formula; space group; expt.; method; remark; result
TiTaH3; Cmmm; -; DFT-r2SCAN; -; volume 8.5 Å³ per atom
YNiN; P42/mmc; -; DFT-r2SCAN; -; "D_calc 6.25 g/cm³; energy above the convex hull of competing phases 236 meV atom⁻¹; cohesive energy Ec 5.59 eV per atom; total DOS at the Fermi energy 0.32 per eV per atom"
Cd2Br5(CN); Cm; -; r2SCAN+rVV10 with independent particles and HSE06's gap, at 589 nm; -; "birefringence Δn at 589 nm for a photon energy below the direct gap 1.084; refractive index at 589 nm (for photon energies below the direct gap) 2.10"
silver strontium oxide (Ag2SrO2); I4_1/amd; -; DFT-r2SCAN; -; net magnetization 0.00 μ_B/atom
strontium calcium cadmium arsenide (SrCaCdAs2); Cmc2_1; -; DFT-HSE06; -; net magnetization 0.00 μ_B/atom
strontium tungsten phosphide (SrW2P2); P-6m2; -; DFT-PBE; -; volume 23.6 Å³ per atom
ZnPtTeO6; P312; -; a learned potential, on a structure that the potential relaxed and DFT didn't; -; "volume after relaxation with a machine-learning interatomic potential instead of DFT 10.35 Å³ per atom; ΔEf with both energy and relaxation from an ML potential instead of DFT -0.992 eV per atom; MLIP energy above competing phases (MLIP-relaxed structure, no DFT relaxation) 124 meV atom⁻¹"
potassium lithium cadmium selenide (KLiCdSe2); P3m1; -; r2SCAN with spin-orbit coupling; -; "r2SCAN spin splitting at the valence band maximum 0.000 meV; r2SCAN-calculated Rashba SOC parameter α of the VB edge 0.01 eV Å; CB-edge spin splitting Δc from r2SCAN 0.000 meV; CBM Rashba splitting parameter calculated with r²SCAN 0.03 eV Å; valley splitting at the valence band maximum (r2SCAN) 0.000 meV"
YScS3; Cmcm; -; DFT-PBEsol; -; formation energy per atom -2.08 eV per atom
silver gallium telluride (AgGaTe2); Pmc2_1; AgGaTe2 (I-42d): volume = 29.51 Å³/atom (diffraction); DFT-HSE06; -; volume 31.1 Å³ per atom
L21 CeCu2In; -; -; DFT-PBE; -; "D_calc 8.22 g/cm³; energy above the convex hull of competing phases 3 meV atom⁻¹; cohesive energy Ec 3.68 eV per atom; total DOS at the Fermi energy 1.26 per eV per atom"
GaTeI; P2_1/c; -; r2SCAN+rVV10; without LO-TO splitting; highest-frequency Γ mode without LO–TO splitting 238 cm^-1
cubic Ag2O; -; density = 7.2 g/cm³ (cubic, 298 K), cohesive energy = 849.32 kJ/mol (enthalpy of atomisation at 298 K); DFT-r2SCAN; -; "D_calc 7.15 g/cm³; energy above the convex hull of competing phases -10 meV atom⁻¹; cohesive energy Ec 3.01 eV per atom"
Rh2Si; Pnma; -; DFT-r2SCAN; -; "plasmonic figure of merit −ε′/ε″ at 633 nm 0.15; optical reflectivity at a wavelength of 633 nm 58 %; daylight transmittance at a film thickness of 10 nm 23 %; reflectance contrast between polarisations at 633 nm 8 points; mean imaginary relative permittivity ε″ due to interband transitions in the 800–2500 nm range 44.5; volume-normalized absorption cross-section of a small spherical particle in water, averaged over λ = 700–1350 nm 4.1 μm² per μm³"
Pt-Cd-Ga compound Pt3CdGa2; P6/mmm; -; DFT-r2SCAN; -; "D_calc 12.77 g/cm³; energy above the convex hull of competing phases 12 meV atom⁻¹; cohesive energy Ec 4.56 eV per atom; total DOS at the Fermi energy 0.25 per eV per atom"
Mg-Pd-Pt compound MgPdPt; Imm2; -; DFT-r2SCAN; -; calculated energy band gap 0.00 eV
InAlSeS2; Cmc2_1; -; r2SCAN+rVV10; -; volume 23.3 Å³ per atom
AlSbI5; P-1; -; r2SCAN+D4; -; calculated energy band gap 1.38 eV
RbGeCl2F; Cm; -; r2SCAN+rVV10; -; formation energy per atom -1.88 eV per atom
pyrochlore Bi2Pt2O7; -; -; DFT-PBEsol; -; net magnetization 0.00 μ_B/atom
molybdenum technetium silicide (MoTc2Si); Fm-3m; -; phonons alone in PBEsol, at 300 K; -; electron MFP at 300 K 4.0 nm
BaSrBiTaO6; R3; -; a calculation of effective masses (r2SCAN on HSE06's structure, without spin-orbit coupling); -; "hole effective mass in the lightest direction 0.62 m₀; hole effective mass in the heaviest direction 0.63 m₀; energy separation between the highest and second-highest valence bands at the VBM k-point 1.40 eV; minimum CB to CB+1 separation ΔE_min around the CBM 0.53 eV; minimum splitting between the top two valence bands near the VBM 1.30 eV; energy separation between the CBM and the opposite-spin conduction band edge 0.00 eV"
rubidium telluride (Rb2Te3); Cmc2_1; Rb2Te3 (Pnma): volume = 40.83 Å³/atom (diffraction); DFT-r2SCAN; -; volume 42.2 Å³ per atom
LaRuIrBe2; I-4m2; -; DFT-r2SCAN; -; formation energy per atom -0.46 eV per atom
IrPS; P2_13; IrPS (pyrite type): density = 9.4 g/cm³ (298 K, X-ray density); DFT-HSE06; -; "calculated min. direct gap 3.21 eV; calculated Eg (with SOC) 2.62 eV; D_calc 9.46 g/cm³; energy above the convex hull of competing phases 13 meV atom⁻¹"
SiICl; C2/m; -; r2SCAN+rVV10 with independent particles and HSE06's gap; -; "independent-particle electronic dielectric constant 4.23; variation of the optical absorption onset with polarisation 2.15 eV; theoretical maximum solar cell efficiency for a film 500 nm thick 15.5 %; absorption coefficient at 589 nm 0.00 per μm"
MgCd2TeO6; P21/c; -; DFT-r2SCAN; -; electron band mass 0.27 m₀
P2O5; Fdd2; -; DFT-r2SCAN; -; "minimum principal converse piezoelectric coefficient d with the field along the polar axis -2.6 pC/N; largest shear piezoelectric strain constant 36.4 pC/N; maximum thickness-shear electromechanical coupling coefficient k² 18.2 %"
rubidium rhenium oxide (RbReO3); Pm-3m; -; DFT-PBEsol; -; "D_calc 8.81 g/cm³; total DOS at the Fermi energy 0.32 per eV per atom"
NaHSe; P2_1/m; -; rev-vdW-DF2; -; "D_calc 2.96 g/cm³; energy above the convex hull of competing phases -14 meV atom⁻¹"
Zr2PNI2; P2_1/m; -; r2SCAN+D4; -; "hole effective mass in the lightest direction 0.19 m₀; hole effective mass in the heaviest direction 21.52 m₀; energy separation between the highest and second-highest valence bands at the VBM k-point 0.11 eV; avg. intralayer electron eff. mass 0.31 m₀"
Li3BN2; P4_2/mnm; -; DFT-r2SCAN; without LO-TO splitting; highest-frequency Γ mode without LO–TO splitting 1724 cm^-1